Simulation summary

* Sb₁₂P₂Se₁₄Te₇ (P1, triclinic), near pair: HSEsol+SOC calculated width of the largest electronic gap close to EF 0.274 eV, calculated highest occupied to lowest unoccupied eigenvalue gap 0.274 eV
* Ga₂B₅N₆As (Cm, monoclinic): hybrid DFT (HSE06) calculated width of the largest electronic gap close to EF 1.227 eV, calculated highest occupied to lowest unoccupied eigenvalue gap 1.227 eV
* CdGa2Se2Te2 (C2), neutral Cd vacancy, 35-atom cell: hybrid DFT (HSE06) calculated width of the largest electronic gap close to EF 1.759 eV
* In2MnZr2S6 (C2/m), neutral Zr vacancy, 33-atom cell: DFT (r2SCAN) (remark: not the ground state; doubtful: the moment doesn't fit the electron count, so bands are partly filled on this k-mesh) calculated width of the largest electronic gap close to EF 0.312 eV, calculated highest occupied to lowest unoccupied eigenvalue gap 0.000 eV
* Ba₂GeSe₄ (P2₁/m, monoclinic), selenium-site phosphorus (site 2 of 3), 1 out of 16: B1WC calculated width of the largest electronic gap close to EF 1.578 eV, calculated highest occupied to lowest unoccupied eigenvalue gap 1.578 eV, net spin magnetic moment per cell 1 μB, largest local spin magnetic moment μ_spin 0.317 μB
* In4Al2P5As (Pmm2): HLE17 calculated width of the largest electronic gap close to EF 1.230 eV, calculated highest occupied to lowest unoccupied eigenvalue gap 1.230 eV
* In₄Ga₂P₃As₃ (Pm, monoclinic), neutral indium-on-gallium antisite defect (next to 1 As and 3 P), supercell size: 24 atoms: hybrid DFT (HSE06) calculated width of the largest electronic gap close to EF 0.988 eV, calculated highest occupied to lowest unoccupied eigenvalue gap 0.988 eV
* MgCd₃Te₄ (Pm, monoclinic), cadmium-site vanadium (site 3 of 3), 1 out of 12: DFT (r2SCAN) calculated width of the largest electronic gap close to EF 0.787 eV, calculated highest occupied to lowest unoccupied eigenvalue gap 0.787 eV
* CsKO (C2/m, monoclinic), neutral potassium-on-cesium antisite defect, supercell size: 36 atoms: hybrid DFT (HSE06) calculated width of the largest electronic gap close to EF 1.627 eV, calculated highest occupied to lowest unoccupied eigenvalue gap 1.627 eV
* SrIn₂SnO₆ (R3, rhombohedral), neutral indium-on-tin antisite defect, supercell size: 40 atoms: hybrid DFT (HSE06) calculated width of the largest electronic gap close to EF 2.260 eV, calculated highest occupied to lowest unoccupied eigenvalue gap 0.503 eV, net spin magnetic moment per cell 1 μB, largest local spin magnetic moment μ_spin 0.240 μB
* LaAgOSe (P4/nmm), Ca substituting for Ag, 1 in 8: r2SCAN+SOC calculated width of the largest electronic gap close to EF 1.669 eV, calculated highest occupied to lowest unoccupied eigenvalue gap 0.000 eV
* SbSeCl (P6₃mc, hexagonal), selenium-site bromine, 1 out of 18: r2SCAN+D3(BJ) calculated width of the largest electronic gap close to EF 1.132 eV, calculated highest occupied to lowest unoccupied eigenvalue gap 0.000 eV
* α-AgGaO2 (R-3m), Cr substituting for Ga, 25% Cr: r2SCAN+SOC calculated width of the largest electronic gap close to EF 1.028 eV, calculated highest occupied to lowest unoccupied eigenvalue gap 1.028 eV; vs measured: undoped AgGaO2 (R-3m): optical gap = 2.38 eV (optical onset)
* mercury(II) cyanamide (HgCN₂) (P2₁/c, monoclinic): rev-vdW-DF2 calculated width of the largest electronic gap close to EF 1.905 eV, calculated highest occupied to lowest unoccupied eigenvalue gap 1.905 eV
* MgVO₃ (Cmcm, orthorhombic): PBEsol+SOC calculated width of the largest electronic gap close to EF 2.326 eV, calculated highest occupied to lowest unoccupied eigenvalue gap 0.888 eV
* NiRhF₆ (R3̄, rhombohedral), neutral rhodium-site vacancy, supercell size: 32 atoms: OFR2 calculated width of the largest electronic gap close to EF 0.522 eV, calculated highest occupied to lowest unoccupied eigenvalue gap 0.000 eV